First-principles data

Calculations on InGa3O6 [R3] (+2.4% uniaxial strain along [0001]) with GFN1-xTB (tight binding) yield a uniaxial stress, positive in tension of 3.393 GPa. Calculations on Hf2TiIrSi4 [Pm] (-0.75% [010] uniaxial strain) with DFT (PBEsol) yield a density of states within about 0.2 eV of the Fermi level of 0.440 states/eV per atom, an energy relative to the unstrained cell of 0.456 meV/atom and a uniaxial stress, positive in tension of -1.135 GPa. With RPBE, we obtain for NaCuSe [P4/nmm] (+1.2% [110] uniaxial strain) a computed smallest direct gap of 0.162 eV. With DFT (PBEsol), we obtain for ordered Sn0.125Si0.375Ge0.5 [Amm2] (-1.2% [010] uniaxial strain) an energy relative to the unstrained cell of 1.370 meV/atom and a uniaxial stress, positive in tension of -1.534 GPa. With HSE06 hybrid DFT, we obtain for an isolated sheet of FeI2 (in-plane strain: +2%, biaxial) (remark: not the ground state; doubtful: the run may have ended in a false, metastable or unconverged electronic or spin state) a largest spin moment on one atom of 3.591 μB. Calculations on Cu2WS4 [P-42m] (+3% equibiaxial strain in (001)) with PET-OMAD-S+D3(BJ) (machine-learned potential) yield an energy relative to the unstrained cell of 14.38 meV/atom and a mean in-plane stress, positive in tension of 3.724 GPa. Calculations on NbS2 [P63/mmc] with DFT-LDA yield a volume of 17.7 Å³/atom. With GFN1-xTB (tight binding), we obtain for Mo3NbS5Se3 [P3m1] (remark: doubtful: it relaxed to a cell whose proportions differ from the given one's by over 8%; without LO-TO splitting) a top optical phonon of 399 cm-1. Calculations on Cs2SiF6 [Fm-3m] (+1% [111] uniaxial strain) with DFT-LDA yield an energy relative to the unstrained cell of 0.168 meV/atom and a uniaxial stress, positive in tension of 0.293 GPa. With ADP (force field), we obtain for hcp Ta [P63/mmc] (remark: doubtful: it relaxed to a cell whose proportions differ from the given one's by over 8%) a volume of 18.7 Å³/atom. Measurements on Ta (P-421m) find a volume of 18.41 Å³/atom (diffraction). With GW (G0W0@PBE), we obtain for GeSi3 [R3m] a computed smallest direct gap of 1.694 eV. Calculations on TaGaP [P-62m] (+1% [0001] uniaxial strain) with MACE-MPA-0 (machine-learned potential) yield a volume of 15.9 Å³/atom. Calculations on BaCuTiO4 [I4mm] with DFT (PBEsol) yield an energy of formation of -2.04 eV/atom. Calculations on Na3BiO4 [Cmmm] with GLLB-SC yield a computed smallest direct gap of 2.997 eV. Measurements on Na3BiO4 (monoclinic, P2/c) find a band gap of 2.61 eV (powder). Calculations on Ag6TeSe5 [P3m1] (uniaxial [0001] strain of +1.5%, laterally clamped) with PET-OMat-S (machine-learned potential) yield an energy relative to the unstrained cell of 1.304 meV/atom and a uniaxial stress, positive in tension of 1.011 GPa. Calculations on ordered Hf0.5Ti0.5NbO4 [Cmm2] (+3% [001] uniaxial strain) with LAK yield a computed band gap of 0.00 eV. With DFT (PBE), we obtain for TiYAl2O6 [P-3m1] a volume of 11.1 Å³/atom. With PET-OMat-S (machine-learned potential), we obtain for ordered Ge0.5Si0.5O2 [P21] ((001) in-plane biaxial strain of -1.5%, no out-of-plane cell relaxation) a lowest optical phonon at the zone centre (negative if imaginary) of 77.34 cm⁻¹. Calculations on Ga3Al2N2Sb3 [Imm2] with DFT (PBE) (remark: doubtful: it includes the strain energy of another functional's geometry) yield an energy of formation of -0.06 eV/atom. Calculations on Fe2Co5Cu3 [P3m1] with DFT (PBEsol) yield a density of 9.206 g/cm³, a mean distance to the nearest neighbour of 2.439 Å, a lattice constant a of 2.466 Å, a lattice constant c of 20.44 Å and a mean distance from the Cu site to its 12 nearest neighbours of 2.500 Å. Calculations on ordered Hf0.5Zr0.5O2 [I41/a] with WC yield a computed smallest direct gap of 4.265 eV. With DFT (PBEsol), we obtain for Cd3HgS4 [P-43m] a bulk modulus of 62 GPa. With PBE+D3, we obtain for an isolated sheet of Bi2SeS2 an ionization energy of 5.11 eV. With DFT (PBEsol), we obtain for Co5Cu [P-62m] (+1.2% uniaxial strain along [1-100]) a computed band gap of 0.00 eV. With DFT (PBEsol), we obtain for CoPt2NiAl4 [I4mm] (+2% biaxial strain in the (001) plane) a volume of 13.1 Å³/atom. Calculations on an isolated sheet of MoS2 (in-plane strain: -1.6%, biaxial) with HSE06@PBE yield an ionization energy of 5.98 eV. With PET-OMAD-S (machine-learned potential), we obtain for ordered Hf0.5Zr0.5C [P4/mmm] (-3% [100] uniaxial strain) a lowest optical phonon at the zone centre (negative if imaginary) of 165.1 cm⁻¹. Calculations on NaLi2H3 [P-3m1] (+2% [11-20] uniaxial strain) with HSE06 hybrid DFT yield a computed smallest direct gap of 4.837 eV. With PET-OMAD-S (machine-learned potential), we obtain for Al6NP3Sb2 [P3m1] (at 4.5 GPa) a volume of 20.0 Å³/atom. With DFT (PBEsol), we obtain for PbZrO3 [Amm2] (+0.8% equibiaxial strain in (010)) a computed smallest direct gap of 2.833 eV. Calculations on ordered NaTa0.5Nb0.5O3 [R3] (+1% equibiaxial strain in (0001)) with MACE-MPA-0 (machine-learned potential) yield a volume of 12.6 Å³/atom. With DFT (PBEsol), we obtain for SrPbZrTiO6 [I-4] (remark: doubtful) a mean electron mass of 0.74 m_e.